Computed values

La2O9Si3 in P-1, element: O by BSE on r2SCAN → energy of the first O K-edge peak below the conduction band minimum (BSE) 2.5 eV, X-ray linear dichroism (XLD) at the oxygen K edge 1.62 Mb
lithium gold oxide Li3AuO3 in P42/mnm by DD-RSH-CAM with spin-orbit coupling → theoretical bandgap difference (lowest direct − fundamental, DD-RSH-CAM) 0.18 eV
Fe3Zn in Cmmm, (010) surface by r²SCAN → vacuum work function 4.88 eV
orthorhombic O4SnW by HSE → atomic volume 13.9 Å³/atom [observed: volume 13.65 Å³/atom (diffraction)]
chalcopyrite As2BeSn by Boltzmann equation in r2SCAN → r2SCAN BTE coherent share of κ_lat at 300 K 0.39 %, max/min LTC anisotropy at 300 K (DFT-r2SCAN + BTE) 1.11, smallest principal value of the lattice thermal conductivity tensor at 300 K from the Boltzmann transport equation with r²SCAN 23.97 W/m-K, r2SCAN BTE mode-averaged phonon linewidth normalized by frequency at 300 K 0.28 %, directionally averaged lattice contribution to the thermal conductivity at 300 K (DFT, r2SCAN) 25.73 W/m-K
half-Heusler NiSnZr in F-43m, (111) surface, spin-paired calculation by r2SCAN+rVV10 → γ_surf 2.12 J/m^2
niobium phosphide Nb3P in Pm-3n by r²SCAN → ρ 8.01 g cm⁻³, decomposition energy ΔE_d (compound minus competing phases) 227 meV/atom, crystal binding energy relative to isolated atoms 6.17 eV/atom, density of states at the Fermi level 0.38 per eV per atom [observed: Nb3P (P42/n): density 7.875 g/cm³ (X-ray)]
manganese palladium germanide MnPdGe in P-62m by r²SCAN → ΔH_f -0.40 eV/atom
titanium vanadium oxide TiV2O4 in Fd-3m by r2SCAN+U, with HSE06's ε∞ → highest Γ-point phonon frequency including LO–TO splitting 760 cm^-1
yttrium scandium nitride Y5ScN6 in C2/m by HSE → ΔH_f -1.82 eV/atom
lutetium aluminum oxide Lu3AlO6 in R-3 by HSE → theoretical direct gap E_g^dir 6.31 eV
thulium platinum nitride Tm2PtN2 in I4/mmm by HSE → thermal-conductivity-weighted median phonon mean free path at 300 K from HSE06 BTE calculations 29.7 nm, four-phonon scattering fraction for heat-carrying phonons at 300 K (BTE, HSE06) 10.0 %
silver titanium fluoride AgTiF6 in P-1, start: r²SCAN by DFT (r2SCAN) → E_g (r2SCAN starting point of G0W0) 1.07 eV
LaIr2B2 in Fddd by r²SCAN → G-modulus 60 GPa, Young's modulus of elasticity 163 GPa
anti-Ruddlesden–Popper Bi2Ca4O by G0W0@r2SCAN (with r2SCAN's spin-orbit coupling added) → theoretical lowest direct G₀W₀ quasiparticle gap including SOC 1.78 eV, theoretical minimum direct gap minus fundamental gap from G0W0 with spin-orbit coupling 0.29 eV
MgCdSe2 in I-42d, (100) surface by r²SCAN → γ_surf 0.63 J/m^2